{"formula": "Th2N3H", "sg": "P3m1, No. 156", "xc": "hybrid DFT (HSE06)", "theoretical smallest direct band-gap energy Eg,dir [eV]": 2.53}
{"formula": "Be3BaO4", "sg": "P-62c, No. 190", "xc": "hybrid DFT (HSE06)", "theoretical smallest direct band-gap energy Eg,dir [eV]": 5.99}
{"formula": "ZrNa2S3", "sg": "C2/m, No. 12", "xc": "hybrid DFT (HSE06)", "theoretical smallest direct band-gap energy Eg,dir [eV]": 2.85}
{"formula": "Nd4SrS5F4", "sg": "P4/nmm, No. 129", "xc": "DFT (r2SCAN)", "remark": "4f levels left out", "theoretical smallest direct band-gap energy Eg,dir [eV]": 1.58}
{"formula": "ilmenite BiNaO3", "xc": "hybrid DFT (HSE06)", "theoretical smallest direct band-gap energy Eg,dir [eV]": 2.73}
{"formula": "half-Heusler InLiGe", "sg": "F-43m, No. 216", "xc": "hybrid DFT (HSE06)", "theoretical smallest direct band-gap energy Eg,dir [eV]": 0.21}
{"formula": "tetragonal BiOCl", "sg": "P4/nmm, No. 129", "xc": "hybrid DFT (HSE06)", "theoretical smallest direct band-gap energy Eg,dir [eV]": 4.12, "measured": "smallest direct gap = 3.5 eV (298 K, optical absorption)"}
{"formula": "Au2CuCsS2", "sg": "C2/m, No. 12", "xc": "hybrid DFT (HSE06)", "theoretical smallest direct band-gap energy Eg,dir [eV]": 0.79}
{"formula": "ZnPbLi2O4", "sg": "I-4, No. 82", "xc": "r²SCAN+rVV10", "theoretical smallest direct band-gap energy Eg,dir [eV]": 1.29}
{"formula": "bismuthinite (Bi2S3)", "sg": "Pnma", "xc": "hybrid DFT (HSE06)", "theoretical smallest direct band-gap energy Eg,dir [eV]": 2.07, "measured": "Bi2S3 (Pnma): smallest direct gap = 1.7 eV (electrodeposited film)"}
{"formula": "CrVO4-type TiPO4", "sg": "Cmcm", "xc": "DFT (r2SCAN)", "theoretical smallest direct band-gap energy Eg,dir [eV]": 1.15}
{"formula": "Zn6Cd4Ba5O15", "sg": "C2/m, No. 12", "xc": "hybrid DFT (HSE06)", "theoretical smallest direct band-gap energy Eg,dir [eV]": 2.98}
{"formula": "BiBO3", "sg": "Pna2_1, No. 33", "xc": "hybrid DFT (HSE06)", "theoretical smallest direct band-gap energy Eg,dir [eV]": 4.90}
{"formula": "Cu4BaSe3", "sg": "Cmcm, No. 63", "xc": "hybrid DFT (HSE06)", "theoretical smallest direct band-gap energy Eg,dir [eV]": 0.89}
{"formula": "Pb3ErRhO6", "sg": "R-3c", "xc": "DFT (r2SCAN)", "remark": "4f levels left out", "theoretical smallest direct band-gap energy Eg,dir [eV]": 1.69}
{"formula": "cubic AgCs2SbCl6", "xc": "hybrid DFT (HSE06)", "theoretical smallest direct band-gap energy Eg,dir [eV]": 3.26}
{"formula": "YTeCl", "sg": "Pmmn, No. 59", "xc": "vdW-DF-cx", "theoretical smallest direct band-gap energy Eg,dir [eV]": 1.37}
{"formula": "VK3O4", "sg": "Pnma, No. 62", "xc": "DFT (r2SCAN)", "theoretical smallest direct band-gap energy Eg,dir [eV]": 4.42}
{"formula": "K3Br2Cl", "sg": "I4/mmm, No. 139", "xc": "hybrid DFT (HSE06)", "theoretical smallest direct band-gap energy Eg,dir [eV]": 5.76}
{"formula": "LaBiNiO6", "sg": "P312", "xc": "r²SCAN+U", "theoretical smallest direct band-gap energy Eg,dir [eV]": 1.89}
{"formula": "Y2O5Te", "sg": "P2_1/m, No. 11", "xc": "DFT (r2SCAN)", "theoretical smallest direct band-gap energy Eg,dir [eV]": 4.49}
{"formula": "vacancy-ordered double perovskite Cs2PtBr6", "sg": "Fm-3m", "xc": "hybrid DFT (HSE06)", "theoretical smallest direct band-gap energy Eg,dir [eV]": 2.28, "measured": "optical gap = 1.88 eV (powder)"}
{"formula": "layered Cs3Sb2I9", "xc": "hybrid DFT (HSE06)", "theoretical smallest direct band-gap energy Eg,dir [eV]": 1.86}
{"formula": "BeSiAs2", "sg": "Pmc21", "xc": "hybrid DFT (HSE06)", "theoretical smallest direct band-gap energy Eg,dir [eV]": 1.54}
{"formula": "HfZrO8Te2", "sg": "P2_1, No. 4", "xc": "hybrid DFT (HSE06)", "theoretical smallest direct band-gap energy Eg,dir [eV]": 5.05}
{"formula": "ErVO4", "sg": "I41/a", "xc": "hybrid DFT (HSE06)", "remark": "4f levels left out", "theoretical smallest direct band-gap energy Eg,dir [eV]": 4.27}
{"formula": "SnLiP3O9", "sg": "P-1, No. 2", "xc": "DFT (r2SCAN)", "theoretical smallest direct band-gap energy Eg,dir [eV]": 4.72}
{"formula": "PbCdI3", "sg": "P-3m1", "xc": "hybrid DFT (HSE06)", "theoretical smallest direct band-gap energy Eg,dir [eV]": 2.48}
{"formula": "2H-GaAgO2", "xc": "hybrid DFT (HSE06)", "theoretical smallest direct band-gap energy Eg,dir [eV]": 3.47, "measured": "GaAgO2 (β, cristobalite structure, Pna21): band gap = 2.18 eV"}
{"formula": "BeK4P2", "sg": "R-3m, No. 166", "xc": "r²SCAN+rVV10", "theoretical smallest direct band-gap energy Eg,dir [eV]": 1.58}
{"formula": "Li2CsCl3", "sg": "I4/mmm, No. 139", "xc": "hybrid DFT (HSE06)", "theoretical smallest direct band-gap energy Eg,dir [eV]": 7.06}
{"formula": "UO3", "sg": "Pm-3m", "xc": "hybrid DFT (HSE06)", "theoretical smallest direct band-gap energy Eg,dir [eV]": 3.60, "measured": "UO3 (P21): band gap = 2.17 eV (experimental value quoted from Idriss)"}